First-principles data

- triclinic Hg₂SiSeS₃ in P1: WC (remark: doubtful: it includes the strain energy of another functional's geometry) ΔHf -0.4 eV per atom
- Sc2AuAl3 in Pmm2: r2SCAN+SOC DOS within ~0.2 eV of EF 0.528 states/eV per atom
- WCo4Al3 in I4/mmm, on the lattice of WRu4Al3: SevenNet-l3i5 (machine-learned potential) (remark: without LO-TO splitting) highest Γ-point phonon frequency 241 cm⁻¹
- tetragonal Pt₄Sn in I4/m: PET-MAD-S 1.6 (machine-learned potential) lowest optical phonon frequency at Γ (imaginary shown as negative) 81.58 cm⁻¹
- monoclinic K₂NaLiZn₂O₄ in Cm, cell parameters taken from Rb₂NaLiZn₂O₄: DFT (r2SCAN) (remark: without LO-TO splitting) highest Γ-point phonon frequency 587 cm⁻¹
- Gd3GaO in Pm-3m: MACE-MPA-0 (machine-learned potential) (remark: not the ground state) polycrystalline longitudinal elastic wave velocity vl 4.142 km/s, polycrystalline shear wave velocity 2.233 km/s, θD from elastic constants 264.7 K
- tetragonal Nb₂MoZn in P4/mmm, -0.75% [110] uniaxial strain: DFT-PBEsol (remark: without LO-TO splitting) highest Γ-point phonon frequency 255 cm⁻¹
- tetragonal Sc₅Ga₃N₈ in P4mm: DFT (r2SCAN) direction-averaged hole mass mh (harmonic mean) 0.386 m₀
- tetragonal HfPt₂ in I4/mmm: r2SCAN+D3(BJ)+SOC average volume per atom 17 Å³/atom
- infinite-layer SrCuO2 in P4/mmm, +1.6% biaxial strain in the (001) plane: DFT (r2SCAN) (remark: without LO-TO splitting) highest Γ-point phonon frequency 459 cm⁻¹ [expt.: unstrained SrCuO2 (Cmcm): highest zone-centre phonon = 580 cm⁻¹ (single crystal, polarized far-infrared reflectivity fit)]
- orthorhombic IrAg₃ in Cmmm: DFT (LDA) average volume per atom 15 Å³/atom
- orthorhombic Y₃GaO₆ in Cmc2₁, under 12 GPa pressure: DFT (r2SCAN) calculated band gap 4.6 eV [expt.: Y3GaO6 (Cmc21) at ambient pressure: band gap = 5.49 eV (powder, UV-visible absorption)]
- tetragonal InGa in P4/mmm: hybrid DFT (HSE06) calculated band gap 0.0 eV
- tetragonal PtHg₂Zn₃ in P4/mmm: hybrid DFT (HSE06) DOS within ~0.2 eV of EF 0.245 states/eV per atom
- NaCuHgSnSe4 in I-4, -2.4% biaxial strain in the (110) plane: SevenNet-0 (machine-learned potential) strain-induced change in total energy 4.816 meV atom⁻¹, mean biaxial stress (tension positive) -1.101 GPa
- trigonal MgZn₅S₃Se₃ in P3m1, +1.2% equibiaxial strain in (0001): DFT (r2SCAN) strain-induced change in total energy 2.585 meV atom⁻¹, mean biaxial stress (tension positive) 1.564 GPa